First-principles data

formula & symmetry & case & theory & remark & result & expt. \\
\hline
In$_2$Ag$_3$Au & P3m1, No. 156 & Hg$_\text{Ag}$ (site 4 of 6), substituted fraction x = 1/24 & r2SCAN & - & cell parameter a 3.054 angstrom; length of lattice vector c 29.44 angstrom; average distance from the dopant site to its 12 nearest neighbors 3.050 angstrom; change in cell volume per atom 0.551 % & - \\
Sn$_2$Ge$_5$Si$_9$ & P1, No. 1 & Sb$_\text{Sn}$ (next to 2 Ge and 2 Si), substituted fraction x = 1/4 & r2SCAN & - & cell parameter a 4.012 angstrom; length of lattice vector b 8.899 angstrom; length of lattice vector c 10.55 angstrom; average distance from the dopant site to its 4 nearest neighbors 2.597 angstrom; change in cell volume per atom -0.159 % & - \\
SnTi$_4$C$_2$Se & P$\bar{6}$m2, No. 187 & Hf$_\text{Ti}$ (site 1 of 2), substituted fraction x = 1/16 & r2SCAN & - & cell parameter a 3.229 angstrom; length of lattice vector c 12.72 angstrom; average distance from the dopant site to its 3 nearest neighbors 2.238 angstrom; change in cell volume per atom 1.279 % & - \\
Ni$_5$Co & P4/mmm, No. 123 & - & PBEsol & - & cell parameter a 2.444 angstrom; length of lattice vector c 10.43 angstrom; calculated density 9.391 g/cc; average nearest-neighbor distance 2.444 angstrom; shortest nearest-neighbor distance 2.444 angstrom & - \\
AlYO$_3$ perovskite & - & Cd$_\text{Y}$, substituted fraction x = 1/8 & r2SCAN & - & cell parameter a 5.319 angstrom; length of lattice vector b 7.380 angstrom; length of lattice vector c 5.185 angstrom; average distance from the dopant site to its 8 nearest neighbors 2.460 angstrom; change in cell volume per atom 0.002 % & - \\
Cu$_2$La$_2$P$_3$ & P$\bar{1}$, No. 2 & - & r2SCAN & - & cell parameter a 4.098 angstrom; length of lattice vector b 7.918 angstrom; length of lattice vector c 9.351 angstrom & - \\
stannite Cu2CdGeSe4 & I-42m & Cr substituting for Ge, 1 in 5 & r2SCAN & - & cell parameter a 5.764 angstrom; length of lattice vector c 11.08 angstrom; average distance from the dopant site to its 4 nearest neighbors 2.383 angstrom; change in cell volume per atom -0.366 % & - \\
Fe4Pt3Ni & C2/m & - & PBEsol & - & cell parameter a 8.284 angstrom; length of lattice vector b 3.723 angstrom; length of lattice vector c 7.421 angstrom; lattice angle β of the conventional cell 116.6 ° & - \\
L12 Pd$_3$V & - & Ag$_\text{V}$, substituted fraction x = 1/8 & r2SCAN & - & cell parameter a 3.884 angstrom; average distance from the dopant site to its 12 nearest neighbors 2.805 angstrom; change in cell volume per atom 0.151 % & - \\
Ga$_2$In$_3$Te$_5$ & C2/m, No. 12 & Fe$_\text{Ga}$, substituted fraction x = 1/6 & PBEsol & - & cell parameter a 7.298 angstrom; length of lattice vector b 4.216 angstrom; length of lattice vector c 17.64 angstrom; average distance from the dopant site to its 6 nearest neighbors 2.696 angstrom; change in cell volume per atom -1.490 % & - \\
delafossite CuAlO2 & R-3m & Bi substituting for Cu, 1 in 13 & HSE06 & - & cell parameter a 2.860 angstrom; length of lattice vector c 17.24 angstrom; average distance from the dopant site to its 2 nearest neighbors 2.201 angstrom; change in cell volume per atom 2.199 % & - \\
Sc$_3$As$_2$S & - & slab model of the (010) surface, film thickness ~8 Å & PBEsol & - & cell parameter a 3.765 angstrom; length of lattice vector b 11.30 angstrom; average nearest-neighbor distance 2.599 angstrom; out-of-plane distance between the outermost atoms 5.611 angstrom & - \\
Na2AuCoO4 & Amm2 & - & r2SCAN & not the ground state & cell parameter a 5.664 angstrom; length of lattice vector b 3.547 angstrom; length of lattice vector c 11.03 angstrom & - \\
K2CuBr3 & Pnma & - & r2SCAN & - & cell parameter a 12.63 angstrom; length of lattice vector b 4.307 angstrom; length of lattice vector c 13.22 angstrom & - \\
Ag$_4$AuPd & C2/m, No. 12 & - & r2SCAN & - & cell parameter a 9.063 angstrom; length of lattice vector b 4.114 angstrom; length of lattice vector c 5.712 angstrom; calculated density 12.07 g/cc; average nearest-neighbor distance 2.836 angstrom; lattice angle β of the conventional cell 108.2 ° & - \\
Te$_4$O$_9$ & R$\bar{3}$, No. 148 & - & r2SCAN+D3(BJ) & - & cell parameter a 9.314 angstrom; length of lattice vector c 14.49 angstrom & a = 9.32, c = 14.486 Å (diffraction) \\
W$_3$Ta$_2$ & R$\bar{3}$m, No. 166 & - & r2SCAN & - & cell parameter a 4.526 angstrom; length of lattice vector c 14.05 angstrom; calculated density 18.25 g/cc; average nearest-neighbor distance 2.750 angstrom; shortest nearest-neighbor distance 2.738 angstrom & - \\
CsRbK2Pd2Te4 & C2 & - & HSE06 & - & cell parameter a 9.118 angstrom; length of lattice vector b 10.74 angstrom; length of lattice vector c 8.099 angstrom; calculated density 4.772 g/cc; average nearest-neighbor distance 3.058 angstrom; average distance between Pd and its 4 nearest neighbours 2.659 angstrom & - \\
Rh8Sn & I4/mmm & - & r2SCAN & - & cell parameter a 8.180 angstrom; length of lattice vector c 3.863 angstrom; calculated density 12.11 g/cc; average nearest-neighbor distance 2.671 angstrom; shortest nearest-neighbor distance 2.652 angstrom & - \\
Ca2VIr3 & P63/mmc & Ti substituting for V, 1 in 6 & r2SCAN & - & cell parameter a 5.548 angstrom; length of lattice vector c 7.923 angstrom; average distance from the dopant site to its 6 nearest neighbors 2.609 angstrom; change in cell volume per atom 0.529 % & - \\
Zn$_2$MgP$_2$ & P$\bar{3}$m1, No. 164 & - & HSE06 & - & cell parameter a 3.944 angstrom; length of lattice vector c 6.488 angstrom; calculated density 4.123 g/cc; average nearest-neighbor distance 2.485 angstrom; shortest nearest-neighbor distance 2.415 angstrom & - \\
BiSnIn$_2$Co$_2$ & Cm, No. 8 & - & r2SCAN & - & cell parameter a 7.586 angstrom; length of lattice vector b 4.375 angstrom; length of lattice vector c 7.731 angstrom; calculated density 9.254 g/cc; average nearest-neighbor distance 2.656 angstrom; average distance between Bi and its 4 nearest neighbours 2.714 angstrom & - \\
AlAg$_4$ & C2/m, No. 12 & Au$_\text{Ag}$, substituted fraction x = 1/24 & PBEsol & - & cell parameter a 9.012 angstrom; length of lattice vector b 4.043 angstrom; length of lattice vector c 6.326 angstrom; average distance from the dopant site to its 12 nearest neighbors 2.848 angstrom; change in cell volume per atom 0.033 % & - \\
Ti2NAs & R3m & - & r2SCAN & - & cell parameter a 3.175 angstrom; length of lattice vector c 17.62 angstrom & - \\